DFT results

r2SCAN+rVV10 gives Ruddlesden-Popper Cs2CdCl4 a calculated Eg (direct) of 4.26 eV.
r²SCAN predicts that CuV3O8 (space group No. 2) has a calculated Eg (direct) of 0.60 eV.
r2SCAN+rVV10 gives In(TeO3)F (space group No. 14) a calculated Eg (direct) of 4.07 eV and a calculated band gap with SOC of 3.95 eV.
r²SCAN predicts that La3BiO7 (space group No. 63) has a calculated Eg (direct) of 2.09 eV and a calculated band gap with SOC of 1.86 eV.
r²SCAN predicts that alpha-BaZn2As2 (space group No. 62) has a calculated Eg (direct) of 0.54 eV.
r2SCAN+U gives KFe2Mo2O10H3 (space group No. 12) a calculated Eg (direct) of 2.25 eV.
r²SCAN gives Cs2H2P2O7 (space group No. 15) a calculated Eg (direct) of 6.00 eV.
r2SCAN+U predicts that Na2V(SO4)F3 (space group P-1) has a calculated Eg (direct) of 1.84 eV.
Experiment gives P2Te2O9 (Cc) a band gap of 4.3 eV. r²SCAN predicts that P2Te2O9 (space group No. 9) has a calculated Eg (direct) of 4.22 eV and a calculated band gap with SOC of 4.08 eV.
r2SCAN+rVV10 predicts that MgC2S2O6F6 (space group No. 148) has a calculated Eg (direct) of 7.79 eV.
r2SCAN+rVV10 predicts that Tl2CeSb2S6 (space group No. 12) has a calculated Eg (direct) of 0.69 eV and a calculated band gap with SOC of 0.60 eV.
When SnNb2O6 (C2/c) is measured, the band gap is 2.4 eV. r²SCAN gives SnNb2O6 (space group No. 160) a calculated Eg (direct) of 2.44 eV and a calculated band gap with SOC of 2.42 eV.
r²SCAN gives AgPdO2 (space group No. 10) a calculated Eg (direct) of 0.79 eV.
r2SCAN+rVV10 predicts that TlNdSe2 (space group No. 166) (remark: 4f levels left out) has a calculated Eg (direct) of 2.21 eV, a calculated band gap with SOC of 1.30 eV and a calculated smallest same-k valence-to-conduction gap with SOC of 2.05 eV.
r2SCAN+rVV10 gives InGaSeS2 (space group No. 36) a calculated Eg (direct) of 2.08 eV.
In experiments on RbGdS2 (R-3m), the band gap is 3.86 eV (doped, band edge in photoluminescence excitation). r2SCAN+rVV10 gives RbGdS2 (space group R-3m) a calculated Eg (direct) of 2.73 eV.
r2SCAN+rVV10 predicts that InGaP2S8 (space group P222) has a calculated Eg (direct) of 2.84 eV.
r2SCAN+rVV10 gives Ge5Te4Se (space group No. 139) a calculated Eg (direct) of 0.08 eV and a calculated band gap with SOC of 0.00 eV.
r²SCAN gives Ba2Sr(BO3)2 (space group No. 12) a calculated Eg (direct) of 4.24 eV.
Measurements on V2O3 (monoclinic, antiferromagnetic insulator, C2/c) find a band gap of 0.75 eV (single crystal, optical conductivity). r2SCAN+U gives V2O3 (space group Iba2) a calculated Eg (direct) of 0.93 eV.
Measurements on SiC (cubic, F-43m) find a smallest direct gap of 6.0 eV (300 K). r²SCAN predicts that 51R-SiC (space group No. 160) has a calculated Eg (direct) of 3.59 eV.
r²SCAN gives Ag5In2F12 (space group No. 12) a calculated Eg (direct) of 0.56 eV.
r²SCAN gives SrMn2P2 (space group No. 139) a calculated Eg (direct) of 0.74 eV.
r2SCAN+U gives NaNdFeWO6 (space group No. 4) (remark: 4f levels left out) a calculated Eg (direct) of 2.06 eV and a calculated band gap with SOC of 1.90 eV.
r2SCAN+U predicts that hematophanite-type Pb4Fe3O8Br has a calculated Eg (direct) of 2.18 eV and a calculated band gap with SOC of 1.88 eV.
r²SCAN predicts that NaNbS2 (space group No. 194) has a calculated Eg (direct) of 1.53 eV.
r2SCAN+rVV10 gives W3Se4S2 (space group No. 187) a calculated Eg (direct) of 0.87 eV and a calculated band gap with SOC of 0.61 eV.
r²SCAN gives ScIn(BO3)2 (space group No. 148) a calculated Eg (direct) of 5.15 eV.
Measurements on AgGaGeS4 (Fdd2) find a band gap of 2.95 eV. r²SCAN predicts that AgGaGeS4 (space group No. 82) has a calculated Eg (direct) of 2.56 eV.
r²SCAN predicts that In2Al4O9 (space group P-3c1) has a calculated Eg (direct) of 4.13 eV.
r²SCAN predicts that GdMoO4Cl (space group No. 12) has a calculated Eg (direct) of 3.38 eV.
r²SCAN predicts that CaCu2O4 (space group No. 53) has a calculated Eg (direct) of 1.19 eV.